{"compound": "CdLi2SiO4", "space_group": "Pnma", "method": "DFT (r2SCAN)", "calculated band gap [eV]": 3.5}
{"compound": "YLaTe3", "space_group": "Fddd", "method": "hybrid DFT (HSE06)", "magnetic moment [μB/atom]": 0.0}
{"compound": "TiNb2O7 (titanium niobium oxide)", "space_group": "P1", "method": "DFT (r2SCAN)", "remark": "no self-trapped carrier was found", "electron self-trapping energy [eV]": 0.00, "self-trapping energy of an electron on a metal or metalloid [eV]": 0.00}
{"compound": "Cu3TlSe3", "space_group": "R-3", "method": "DFT (r2SCAN)", "formation energy [eV/atom]": -0.3}
{"compound": "Li6Ni9P8O32", "space_group": "P-1", "method": "r2SCAN+U", "remark": "the magnetic order is undecided", "largest atomic moment [μB]": 1.71, "magnetisation [T]": 0.04, "lead of parallel spins over the best other order [meV per magnetic atom]": -4}
{"compound": "ordered Sb2Se2.625S0.375", "space_group": "P-1", "system": "S-site As (As_S)", "method": "the study of a defect (r2SCAN+rVV10, against HSE06's band edges)", "defect's formation energy in mid-gap, under the growth that favours it [eV]": 0.46}
{"compound": "Li2HfMoO6", "space_group": "R3", "system": "neutral O vacancy", "method": "DFT (r2SCAN)", "change of the net moment by a vacancy [μB]": 2}
{"compound": "InIrEr", "space_group": "P-62m", "method": "DFT (r2SCAN)", "density [g/cm³]": 12.65, "energy above competing phases [meV/atom]": 7, "states at Fermi level [per eV per atom]": 0.58}
{"compound": "NbNi4", "space_group": "I4/m", "system": "(310) surface, no spin", "method": "DFT (r2SCAN)", "surface energy [J/m2]": 2.6}
{"compound": "MoHfN2 (012) surface", "space_group": "Pnma", "method": "DFT (r2SCAN)", "surface energy [J/m2]": 2.3}
{"compound": "ordered Gd3In0.125Ga0.875O6", "space_group": "Cm", "method": "hybrid DFT (HSE06)", "calculated band gap [eV]": 5.0}
{"compound": "ordered MgSe0.5S0.5", "space_group": "P-4m2", "system": "Cu at an interstitial site (Cu_i)", "method": "r2SCAN, against HSE06's band edges", "defect's donor level, below the conduction-band bottom [eV]": 0.41, "defect's deepest level, from the nearer band edge [eV]": 0.41}
{"compound": "Sn4Li15", "space_group": "I-43d", "method": "DFT (r2SCAN)", "volume [Å³/atom]": 19}
{"compound": "TiCu2Te3", "space_group": "C2/m", "method": "r2SCAN+rVV10", "elongation of the equilibrium shape": 1.12, "flatness of the equilibrium shape": 1.87, "share of the equilibrium shape on its main form of face [%]": 43, "mean surface energy of the equilibrium shape [J/m²]": 0.45, "formation energy of a 5 nm particle [eV per atom]": -0.390, "sphericity of the equilibrium shape": 0.83}
{"compound": "MnW7(P2O7)8", "space_group": "P-1", "method": "hybrid DFT (HSE06)", "remark": "the magnetic order is undecided", "largest atomic moment [μB]": 4.19, "magnetisation [T]": 0.19, "lead of parallel spins over the best other order [meV per magnetic atom]": -1}
{"compound": "Ni9ScLu2", "space_group": "R3m", "method": "DFT (r2SCAN)", "mean energy of a set of vacancies [eV]": 1.24}
{"compound": "Au5Pd6Nb", "space_group": "Cmmm", "method": "DFT (r2SCAN)", "formation energy [eV/atom]": -0.2}
{"compound": "ordered AgIn0.4375Ga0.0625Al0.5Se2", "space_group": "I-4", "method": "HSEsol", "formation energy [eV/atom]": -0.6}
{"compound": "InBF4 (indium(I) tetrafluoroborate)", "space_group": "Pnma", "system": "(001) slab", "method": "DFT (r2SCAN)", "ionization potential [eV]": 7.0}
{"compound": "Cu2CdGeTe2S2", "space_group": "C2", "method": "hybrid DFT (HSE06)", "complexity factor of the holes in HSE06": 1.0, "hole mass in HSE06, in the lightest direction [mₑ]": 0.25, "hole mass in HSE06, in the heaviest direction [mₑ]": 1.42, "least vertical distance from the holes' band to the next, near its edge, in HSE06 [eV]": 0.08, "assured complexity factor of the holes in HSE06": 1.0, "assured density-of-states mass of the holes in HSE06 [mₑ]": 0.45}
{"compound": "V4Mo2O13", "space_group": "C2/m", "method": "r2SCAN+U", "shear modulus [GPa]": 57, "Young's modulus [GPa]": 153}
{"compound": "GaSeS", "space_group": "P21/c", "method": "rev-vdW-DF2", "magnetic moment [μB/atom]": 0.0}
{"compound": "MnP-type chromium monophosphide", "method": "DFT (PBEsol)", "volume [Å³/atom]": 12, "measured": "volume = 12.47 Å³/atom (diffraction)"}
{"compound": "Cu2SeBr (103) surface", "space_group": "I-42d", "method": "r2SCAN+rVV10", "surface energy [J/m2]": 0.5}